Computed values

Sc4InN5 (R-3m)
functional: DFT-PBEsol
directional harmonic mean hole mass ⟨1/mh*⟩⁻¹: 0.382 m_0

FeB-type TiSi, +1.2% shear strain between [010] and [100]
functional: PET-OMAD-S (machine-learned potential)
E(ε) − E(0): 0.895 meV per atom
τ_shear: 1.661 GPa

GeSb2Te4, sheet, +0.5% uniaxial strain in its plane, at right angles to a shortest lattice vector
functional: HSE06@PBE
calculated E_gap: 0.63 eV

CoPt2Ni (Cm), -0.5% uniaxial strain along [100]
functional: DFT-PBE
net magnetization: 0.81 μ_B/atom

Ge3C2 (Cm)
functional: DFT-PBE
cell length a: 19.45 Å
b-axis length: 3.082 Å
lattice constant c: 4.867 Å
mass density: 5.673 g/cc
average nearest-neighbor distance ⟨dNN⟩: 1.949 Å
cell angle beta (conventional cell): 103.9 degrees

ZrO2 (P42/nmc), +1% uniaxial strain along [001]
functional: DFT-PBE
remark: doubtful
directional harmonic mean hole mass ⟨1/mh*⟩⁻¹: 1.307 m_0

TiVSi2 (R-3m)
functional: PET-MAD-S 1.6 (machine-learned potential)
volume: 15.2 Å³ per atom

half-Heusler TaFeSb, +0.5% biaxial strain in the (001) plane
functional: DFT-PBEsol
volume: 17.1 Å³ per atom

ZnGeO3 ilmenite, at 4.5 GPa
functional: DFT-PBEsol
volume: 9.7 Å³ per atom

InGaPSb (Pmm2), -1.6% biaxial strain in the (001) plane
functional: rSCAN
calculated E_gap: 0.00 eV

ordered Ge0.1Si0.9 (R3m), +3% biaxial strain in the (0001) plane, other dimensions held
functional: DFT-PBEsol
directional harmonic mean hole mass ⟨1/mh*⟩⁻¹: 0.203 m_0

Ag (C2/m)
functional: DFT-PBE
volume: 17.8 Å³ per atom
experimental value: Ag (Fm-3m): volume 17.06 Å³/atom (diffraction)

ZrSn3S8 (R-3m), -0.75% biaxial strain in the (0001) plane
functional: DFT-r2SCAN
calculated E_gap: 0.94 eV

Ta3Fe3S8 (R-3m)
functional: DFT-PBE
heat of formation: -0.62 eV per atom

ordered Sc0.6In0.4N (Immm)
functional: DFT-PBE
remark: doubtful: it includes the strain energy of another functional's geometry
heat of formation: -0.99 eV per atom

InAl2NAs2 (I-4m2)
functional: DFT (LDA)
stiffness matrix element C44: 41.98 GPa

MoReS2Se2 (P3m1)
functional: DFT-PBE
net magnetization: 0.02 μ_B/atom

AgIn (P-6m2), +2% biaxial strain in the (11-20) plane
functional: DFT-PBEsol
remark: doubtful
E(ε) − E(0): 1.038 meV per atom

ordered ZrSi0.875Ge0.125 (C2/m)
functional: PET-MAD-S 1.6 (machine-learned potential)
heat of formation: -0.59 eV per atom

NaBiS2 (R-3m)
functional: DFT-r2SCAN
energy relative to the P4/mmm phase: -94.94 meV per atom

trigonal Te
functional: PET-MAD-S 1.6 (machine-learned potential)
lowest q = 0 optical phonon frequency ν_opt (minus sign if imaginary): 83.23 cm-1

Zr2SiPb (Pmn21), -2% uniaxial strain along [010]
functional: DFT-PBEsol
volume: 20.6 Å³ per atom

CoNi3Si4 (R3)
functional: DFT-PBE
mass density: 6.389 g/cc
average nearest-neighbor distance ⟨dNN⟩: 2.352 Å
cell length a: 6.362 Å
lattice constant c: 7.727 Å
mean bond length between the Co site and its 13 nearest neighbours: 2.569 Å

YCuOTe (Pmm2)
functional: DFT-PBE
remark: without LO-TO splitting
top zone-centre optical mode: 416 cm-1